Computed values

Formula  Space group  Case  Theory  Remark  Result  lab value
In2Zn2MgO6  R3m  under biaxial strain of +1.6% in the (0001) plane  DFT-PBE  -  conduction-band effective mass 0.17 m₀  -
rock-salt InN  Fm-3m  -  GFN1-xTB (tight binding)  without LO-TO splitting  highest optical phonon frequency at Γ 257 1/cm  InN (F-43m): highest zone-centre phonon 457 cm⁻¹ (film, Raman scattering)
CaI2  Pnnm  -  PW91  -  ΔHf -1.91 eV atom⁻¹  CaI2 (P-3m1): formation enthalpy -535 kJ/mol (298 K)
Cd2Mg3O5  I4/mmm  under biaxial strain of +2.4% in the (100) plane  vdW-DF-cx  -  computed Eg 0.68 eV  -
SnZrPb2Se6  Cm  -  PBE0@PBE  -  computed Eg (direct) 2.269 eV  -
Nb5HfC3N3  Cm  -  PET-OMAD-S (machine-learned potential)  -  bulk elastic modulus 275 GPa  -
Ti3HfSi4  P21/m  ordered P21/m structure with 30% unlike-atom pairs  DFT-r2SCAN  -  ΔHf -0.80 eV atom⁻¹  -
Mo3WS8  Pmm2  under biaxial strain of +2% in the (010) plane  PBE+D3(BJ)  -  computed Eg 0.65 eV  -